Calculations on In₂GaPAs₂ [Imm2, orthorhombic] with PBE+D3 (remark: doubtful: it includes the strain energy of another functional's geometry) yield a formation energy of -0.27 eV/atom. Calculations on Y₃Sc₃FeP₂ [Amm2, orthorhombic] with GGA-PBEsol yield a formation energy of -0.75 eV/atom. Calculations on Fe2GaN [P21] with PET-OMat-S (machine-learned potential) yield a formation energy of 0.08 eV/atom. With rev-vdW-DF2, we obtain for TaSiC₂ [R3m, rhombohedral] (remark: doubtful: it includes the strain energy of another functional's geometry) a formation energy of 0.06 eV/atom. As measured, ZnSiO3 (phase not stated) has a formation enthalpy of -2.555 eV/atom (298 K). Calculations on zinc metasilicate [C2/m, monoclinic] with LDA yield a formation energy of -2.47 eV/atom. As measured, ZrN (Fm-3m) has a formation enthalpy of -368.4 kJ/mol (298 K). Calculations on B1 zirconium(III) nitride with MACE-MPA-0 (machine-learned potential) yield a formation energy of -1.74 eV/atom. With LDA, we obtain for Sn₃GeO₄ [I4mm, tetragonal] (remark: doubtful: it includes the strain energy of another functional's geometry) a formation energy of -1.44 eV/atom. With LDA, we obtain for Zn₂AsBr [R3m, rhombohedral] a formation energy of -0.39 eV/atom. As measured, GaP (F-43m) has a formation enthalpy of -102 kJ/mol (cubic). Calculations on zinc-blende gallium monophosphide with GGA-PBEsol (remark: doubtful: it includes the strain energy of another functional's geometry) yield a formation energy of -0.40 eV/atom. Experiment gives Mn2Sb (P4/nmm) a formation enthalpy of -27 kJ/mol (give or take 0.015, at 298 K, by direct synthesis calorimetry). With GGA-PBEsol, we obtain for dimanganese antimonide [P4/nmm, tetragonal] (remark: not the ground state) a formation energy of 0.14 eV/atom. With r²SCAN, we obtain for In6Al [C2/m] (remark: doubtful: it relaxed to a cell whose proportions differ from the given one's by over 8%) a formation energy of 0.07 eV/atom. With GGA-PBE, we obtain for Au₃CuBi₂In₂Sn [P3m1, trigonal] a formation energy of -0.07 eV/atom. With PBE+D3(BJ), we obtain for CdBiO₂Cl [P2₁/m, monoclinic] a formation energy of -1.26 eV/atom. With PET-OMat-S (machine-learned potential), we obtain for HfTa₂Si₉C₁₂ [P31m, trigonal] a formation energy of -0.09 eV/atom. Calculations on HfZrGeSiO₈ [I-4, tetragonal] with SevenNet-l3i5+D3(BJ) (machine-learned potential) yield a formation energy of -2.89 eV/atom. Calculations on Lu3TaO7 [C2221] with WC (remark: doubtful: it includes the strain energy of another functional's geometry) yield a formation energy of -3.61 eV/atom.